| Crystal | Symmetry | System | experimental value | Method | Remark | Result |
|---|---|---|---|---|---|---|
| tetragonal manganese ruthenium platinum nitride (Mn6RuPtN2) | P4/mmm, tetragonal | - | - | PBE | doubtful | volume 12 Å³ per atom |
| tetragonal lead scandium tantalum oxide (Pb2ScTaO6) | P4/mmm, tetragonal | at the lattice parameters of Ba2ScTaO6 | - | LDA | - | computed band gap 2.0 eV |
| tetragonal ordered HgSe0.5Te0.5 | P-4m2, tetragonal | - | - | PBE+D4 | without LO-TO splitting | highest zone-center phonon 149 cm⁻¹ |
| monoclinic Te2As2S | C2/m, monoclinic | +1.2% biaxial strain parallel to (100) | - | PBE+D3(BJ) | - | energy relative to the unstrained cell 1.896 meV/atom; mean in-plane stress, positive in tension 1.101 GPa |
| monoclinic ordered NiGe0.25Si0.75 | Pm, monoclinic | uniaxial [001] strain of +1.6% | - | PBE | - | volume 13 Å³ per atom |
| rock salt LaSb | - | -1% biaxial strain parallel to (001) | - | PBEsol | doubtful | density of states within about 0.2 eV of the Fermi level 0.156 states/eV per atom |
| HfO2 | Pca21 | +3% biaxial strain in the (001) plane | unstrained HfO2 (P21/c): volume = 11.53 Å³/atom (diffraction) | CHGNet 0.3.0 (machine-learned potential) | doubtful | volume 12 Å³ per atom |
| orthorhombic yttrium scandium aluminum nitride (YSc6AlN8) | Pmm2, orthorhombic | - | - | MACE-MPA-0 (machine-learned potential) | - | formation energy -1.8 eV per atom |